Computed values

AuDyIn2 (space group #63); isotropic Eliashberg theory in r2SCAN; superconducting transition temperature from isotropic Eliashberg theory: 0.3 K
C3Ta2Zr (space group #71); isotropic Eliashberg theory in r2SCAN; superconducting transition temperature from isotropic Eliashberg theory: 6.4 K
ZrGeSi (space group C2/c); isotropic Eliashberg theory in r2SCAN; superconducting transition temperature from isotropic Eliashberg theory: 0.5 K
CaZnGe2 (space group P-3m1), spin-orbit: if heavy; isotropic Eliashberg theory in r2SCAN; superconducting transition temperature from isotropic Eliashberg theory: 0.2 K
AgAs2Pr (space group #62); isotropic Eliashberg theory in r2SCAN; superconducting transition temperature from isotropic Eliashberg theory: 0.0 K
AgBa6Pd2 (space group #162); isotropic Eliashberg theory in PBEsol; superconducting transition temperature from isotropic Eliashberg theory: 0.0 K
AuBa2In5 (space group #38); isotropic Eliashberg theory in r2SCAN; superconducting transition temperature from isotropic Eliashberg theory: 0.5 K
Sc4RuAl3 (space group Im-3m), spin-orbit: if heavy; isotropic Eliashberg theory in r2SCAN; superconducting transition temperature from isotropic Eliashberg theory: 10.9 K
Ca3Ga4 (space group #71); isotropic Eliashberg theory in r2SCAN; superconducting transition temperature from isotropic Eliashberg theory: 0.4 K
Y2RhSi (space group Amm2); isotropic Eliashberg theory in r2SCAN; superconducting transition temperature from isotropic Eliashberg theory: 1.3 K
Mo4N3 (space group #44); isotropic Eliashberg theory in r2SCAN; superconducting transition temperature from isotropic Eliashberg theory: 10.9 K
CNiY (space group #131); isotropic Eliashberg theory in r2SCAN; superconducting transition temperature from isotropic Eliashberg theory: 0.0 K
LaMg4Pd (space group Pmma); isotropic Eliashberg theory in r2SCAN; superconducting transition temperature from isotropic Eliashberg theory: 0.6 K
CaN2Sn2Sr2 (space group #11); isotropic Eliashberg theory in r2SCAN; superconducting transition temperature from isotropic Eliashberg theory: 0.0 K
NiPdGe2 (space group P21/m); isotropic Eliashberg theory in r2SCAN; superconducting transition temperature from isotropic Eliashberg theory: 0.0 K
BaMg5Sn2 (space group #123), spin-orbit: if heavy; Eliashberg theory (on r2SCAN's linear response, with PBEsol's spin-orbit correction); superconducting transition temperature from isotropic Eliashberg theory: 0.0 K; anisotropic Eliashberg Tc (r2SCAN, with any spin-orbit correction): 0.0 K; electron-phonon coupling constant λ: 0.32; ω_log (r2SCAN, with any SOC correction): 12.3 meV; Sommerfeld coefficient γ (r2SCAN, SOC-corrected where applicable): 8.30 mJ/(mol K²); λep⟨(ħω)²⟩ in r²SCAN, including any correction for spin–orbit coupling: 93 meV²
BaNb4O6 (space group #123); isotropic Eliashberg theory in r2SCAN; superconducting transition temperature from isotropic Eliashberg theory: 0.0 K
CuS2 (space group Pa-3); isotropic Eliashberg theory in PBEsol; superconducting transition temperature from isotropic Eliashberg theory: 1.2 K [measured: superconducting temperature 1.5 K (by resistivity and heat capacity, on a single crystal)]
FeSi-type SiTc; isotropic Eliashberg theory in r2SCAN; superconducting transition temperature from isotropic Eliashberg theory: 2.9 K
ZrTaC2 (space group R-3m); isotropic Eliashberg theory in PBEsol; superconducting transition temperature from isotropic Eliashberg theory: 2.5 K
PaSc3Os4 (space group Im-3m), spin-orbit: if heavy; Eliashberg theory (on r2SCAN's linear response, with PBEsol's spin-orbit correction); superconducting transition temperature from isotropic Eliashberg theory: 0.0 K; anisotropic Eliashberg Tc (r2SCAN, with any spin-orbit correction): 0.0 K; electron-phonon coupling constant λ: 0.24; ω_log (r2SCAN, with any SOC correction): 14.9 meV; Sommerfeld coefficient γ (r2SCAN, SOC-corrected where applicable): 10.47 mJ/(mol K²); λep⟨(ħω)²⟩ in r²SCAN, including any correction for spin–orbit coupling: 82 meV²
Ho3N2Se (space group P-3m1), spin-orbit: if heavy; isotropic Eliashberg theory in r2SCAN; superconducting transition temperature from isotropic Eliashberg theory: 0.0 K
OSc (space group #59); isotropic Eliashberg theory in r2SCAN; superconducting transition temperature from isotropic Eliashberg theory: 0.0 K
GeNTi2 (space group #194); isotropic Eliashberg theory in PBEsol; superconducting transition temperature from isotropic Eliashberg theory: 0.4 K